{"compound": "tetragonal Fe2ZrGe2", "space_group": "I4/mmm", "method": "GGA-PBEsol", "remark": "doubtful", "magnetic moment per atom [μ_B/atom]": 0.40}
{"compound": "orthorhombic Co8InSiAl6", "space_group": "Fmmm", "system": "(010)-layered antiferromagnetic order", "method": "r²SCAN", "magnetic moment per atom [μ_B/atom]": 0.00}
{"compound": "cubic MoCo", "space_group": "Pm-3m", "method": "r²SCAN", "remark": "not the ground state", "magnetic moment per atom [μ_B/atom]": 1.20}
{"compound": "monoclinic CrTe2", "space_group": "C2/m", "system": "spin spiral, turn angle 120°", "observed": "CrTe2 (P-3m1): saturation moment per atom 0.7 μB (magnetisation)", "method": "GGA-PBEsol", "magnetic moment per atom [μ_B/atom]": 0.00}
{"compound": "cubic SmIr3B", "space_group": "Pm-3m", "system": "+0.75% isotropic strain within the (001) plane", "method": "r²SCAN", "magnetic moment per atom [μ_B/atom]": 0.99}
{"compound": "CrRhNi2", "space_group": "F222", "system": "-1.2% biaxial strain in the (001) plane", "method": "r²SCAN", "remark": "doubtful", "magnetic moment per atom [μ_B/atom]": 0.00}
{"compound": "rhombohedral HfZrVTe6", "space_group": "R3", "method": "rev-vdW-DF2", "magnetic moment per atom [μ_B/atom]": 0.18}
{"compound": "tetragonal CuSO4", "space_group": "I-4", "system": "in the AgSO4 lattice", "method": "GGA-PBEsol", "remark": "doubtful: the cells may be in different spin or electronic states, so their differences needn't come from the stated change", "magnetic moment per atom [μ_B/atom]": 0.17}
{"compound": "tetragonal MgVRh4Ga2", "space_group": "P4/mmm", "method": "r²SCAN+SOC", "magnetic moment per atom [μ_B/atom]": 0.14}
{"compound": "FePdPt2Ni4", "space_group": "P-4m2", "method": "r²SCAN", "magnetic moment per atom [μ_B/atom]": 0.93}
{"compound": "hexagonal MnCrP2", "space_group": "P63/mmc", "method": "WC", "magnetic moment per atom [μ_B/atom]": 0.29}
{"compound": "monoclinic CuNiO2", "space_group": "C2/m", "system": "FM configuration", "method": "HSE", "magnetic moment per atom [μ_B/atom]": 0.25}
{"compound": "tetragonal Mn3CoNi4", "space_group": "P4/mmm", "system": "-1.5% isotropic strain within the (001) plane", "method": "r²SCAN", "magnetic moment per atom [μ_B/atom]": 1.86}
{"compound": "cubic FeNi3S4", "space_group": "P-43m", "method": "MGGAC", "remark": "doubtful", "magnetic moment per atom [μ_B/atom]": 0.00}
{"compound": "W3VSe8", "space_group": "P-6m2", "system": "-1.6% biaxial strain in the (10-10) plane", "method": "MS0", "magnetic moment per atom [μ_B/atom]": 0.08}
{"compound": "TiFeNi2", "space_group": "I4/mmm", "method": "WC", "magnetic moment per atom [μ_B/atom]": 0.57}
{"compound": "tetragonal FeCoPt2", "space_group": "P4/mmm", "method": "v2-sregTM", "magnetic moment per atom [μ_B/atom]": 1.42}
{"compound": "tetragonal GdVO4", "space_group": "I41/amd", "system": "-2.4% axial strain in the [001] direction", "method": "PBEsol+U+SOC", "magnetic moment per atom [μ_B/atom]": 1.16}
{"compound": "ZrFeZn5", "space_group": "P4/mmm", "method": "PBEsol+SOC", "magnetic moment per atom [μ_B/atom]": 0.30}
{"compound": "tetragonal TiMnCo6", "space_group": "P4/mmm", "system": "+1.5% isotropic strain within the (001) plane", "method": "PBEsol+SOC", "remark": "doubtful", "magnetic moment per atom [μ_B/atom]": 0.28}
{"compound": "rhombohedral MnBr3", "space_group": "R-3", "system": "(0001)-layered antiferromagnetic order", "method": "rev-vdW-DF2", "magnetic moment per atom [μ_B/atom]": 0.00}
{"compound": "monoclinic Sr2CuP2O8", "space_group": "C2/m", "method": "HSE", "magnetic moment per atom [μ_B/atom]": 0.08}
{"compound": "rhombohedral CrNbO3", "space_group": "R-3c", "method": "v2-sregTM", "magnetic moment per atom [μ_B/atom]": 0.98}
{"compound": "NpTeO5", "system": "isolated sheet", "method": "SOGGA", "magnetic moment per atom [μ_B/atom]": 0.14}
{"compound": "trigonal CrVTiN3", "space_group": "P3m1", "method": "GGA-PBEsol", "remark": "not the ground state", "magnetic moment per atom [μ_B/atom]": 0.36}
{"compound": "tetragonal GdScSi", "space_group": "I4/mmm", "method": "rMS-RPBEl", "magnetic moment per atom [μ_B/atom]": 2.67}
{"compound": "Na2NiSnO4", "space_group": "P2/m", "system": "spins up-up-down", "method": "MS-PBEl", "magnetic moment per atom [μ_B/atom]": 0.08}
{"compound": "tetragonal Pr2Zr2O5S2", "space_group": "I4/mmm", "system": "pressure: 10 GPa", "method": "TASK", "magnetic moment per atom [μ_B/atom]": 0.36}
{"compound": "MgMnSe2", "space_group": "P-4m2", "system": "at 1.5 GPa", "method": "r²SCAN", "magnetic moment per atom [μ_B/atom]": 1.25}
{"compound": "L12 Fe3Ge", "system": "+2% isotropic strain within the (001) plane", "observed": "unstrained Fe3Ge (cubic L1_2 (ε1), Pm-3m): saturation moment per atom 1.65 μB (0 K)", "method": "GGA-PBEsol", "magnetic moment per atom [μ_B/atom]": 1.56}
{"compound": "hexagonal Pd3Co", "space_group": "P63/mmc", "observed": "Pd3Co (phase not stated): saturation moment per atom 0.85 μB (extrapolated to 0 K and infinite field, magnetic induction)", "method": "r²SCAN", "magnetic moment per atom [μ_B/atom]": 0.79}
{"compound": "tetragonal Fe2PtAlC", "space_group": "P4/mmm", "system": "in the Fe2NiAlC lattice", "method": "r²SCAN", "magnetic moment per atom [μ_B/atom]": 0.72}